Calculated properties

Cu2MgO4 (copper magnesium oxide) (I41/amd) was studied in DFT (r2SCAN) (remark: without LO-TO splitting), where its highest-frequency Γ mode without LO–TO splitting equals 708 cm-1.
SrCdZn (P4/nmm) was studied in DFT (r2SCAN) (remark: without LO-TO splitting), where its highest-frequency Γ mode without LO–TO splitting equals 135 cm-1.
Within hybrid DFT (HSE06), CaAuZn2Si (calcium gold zinc silicide) (I4mm) (-1.2% axial strain in the [100] direction) (remark: without LO-TO splitting) is found to have a highest-frequency Γ mode without LO–TO splitting of 334 cm-1.
LuCuSe2 (lutetium copper selenide) (R-3m) was studied in PET-MAD-S 1.6 (machine-learned potential) (remark: without LO-TO splitting), where its highest-frequency Γ mode without LO–TO splitting equals 303 cm-1.
Within DFT-PBEsol, LuSbSe (I4/mmm) (remark: without LO-TO splitting) is found to have a highest-frequency Γ mode without LO–TO splitting of 169 cm-1.
Cd3Mg4S6Se (R3m) was studied in DFT (r2SCAN) (remark: without LO-TO splitting), where its highest-frequency Γ mode without LO–TO splitting equals 393 cm-1.
Within DFT-PBEsol, La2Pd2O3N (Fmmm) (in the unit cell of La2Ni2O3N) (remark: without LO-TO splitting) is found to have a highest-frequency Γ mode without LO–TO splitting of 946 cm-1.
Y2In intermetallic (P63/mmc) (uniaxially strained by +2.4% along [1-100], zero transverse strain) was studied in PET-OMat-S (machine-learned potential) (remark: without LO-TO splitting), where its highest-frequency Γ mode without LO–TO splitting equals 151 cm-1.
Within non-SCC DFTB (tight binding), beta-cristobalite SiO2 (I-42d) ([110]–[001] shear strain: +3%) (remark: without LO-TO splitting) is found to have a highest-frequency Γ mode without LO–TO splitting of 1174 cm-1. Experiment gives unstrained SiO2 (rutile (stishovite), P42/mnm) a highest zone-centre phonon of 967 cm⁻¹ (Raman scattering).
TaNi2Si2 (tantalum nickel silicide) (I4/mmm) was studied in DFT (LDA) (remark: without LO-TO splitting), where its highest-frequency Γ mode without LO–TO splitting equals 582 cm-1.
Rb2CdGeS4 (I-4) was studied in hybrid DFT (HSE06) (remark: without LO-TO splitting), where its highest-frequency Γ mode without LO–TO splitting equals 387 cm-1.
Within PET-OMat-S (machine-learned potential), MnFePt2 (I-4m2) (remark: without LO-TO splitting) is found to have a highest-frequency Γ mode without LO–TO splitting of 241 cm-1.
Zn2GeSiN4 (I-42m) was studied in DFT-PBEsol (remark: without LO-TO splitting), where its highest-frequency Γ mode without LO–TO splitting equals 782 cm-1.
Within DFT (r2SCAN), SnGe4 (R3m) (at 6 GPa) (remark: without LO-TO splitting) is found to have a highest-frequency Γ mode without LO–TO splitting of 306 cm-1.
Within LC-ωPBE, PbBeZn2S4 (lead beryllium zinc sulfide) (P3m1) (remark: without LO-TO splitting) is found to have a highest-frequency Γ mode without LO–TO splitting of 547 cm-1.
Within MACE-MPA-0 (machine-learned potential), VMnGa2 intermetallic (F-43m) (remark: without LO-TO splitting) is found to have a highest-frequency Γ mode without LO–TO splitting of 212 cm-1.
Within DFT-PBEsol, Ga7NP3As3 (R3m) (remark: without LO-TO splitting) is found to have a highest-frequency Γ mode without LO–TO splitting of 574 cm-1.
Y6C3Se2S (C2/m) (under biaxial strain of +1% in the (001) plane) was studied in DFT (r2SCAN) (remark: without LO-TO splitting), where its highest-frequency Γ mode without LO–TO splitting equals 451 cm-1.
Within PET-MAD-S 1.6 (machine-learned potential), HfSiGe2O8 (Cmmm) (remark: without LO-TO splitting) is found to have a highest-frequency Γ mode without LO–TO splitting of 875 cm-1.
WAs2 (tungsten arsenide) (C2/m) (under biaxial strain of +1.2% in the (010) plane) was studied in PET-OMat-S (machine-learned potential) (remark: without LO-TO splitting), where its highest-frequency Γ mode without LO–TO splitting equals 283 cm-1.
alpha-Li2O was studied in BEEF-vdW (remark: without LO-TO splitting), where its highest-frequency Γ mode without LO–TO splitting equals 595 cm-1. Experimentally, it has a highest zone-centre phonon of 520 cm⁻¹ (antifluorite, powder, Raman spectroscopy).
Within SevenNet-l3i5+D3(BJ) (machine-learned potential), SeS2 (P1) (remark: without LO-TO splitting) is found to have a highest-frequency Γ mode without LO–TO splitting of 461 cm-1.
Au3VSe4 (gold vanadium selenide) (P-43m) (under biaxial strain of +0.75% in the (110) plane) was studied in PET-MAD-S 1.6 (machine-learned potential) (remark: without LO-TO splitting), where its highest-frequency Γ mode without LO–TO splitting equals 279 cm-1.
BaAlSb2O8 (P-3m1) was studied in MACE-MPA-0 (machine-learned potential) (remark: without LO-TO splitting), where its highest-frequency Γ mode without LO–TO splitting equals 804 cm-1.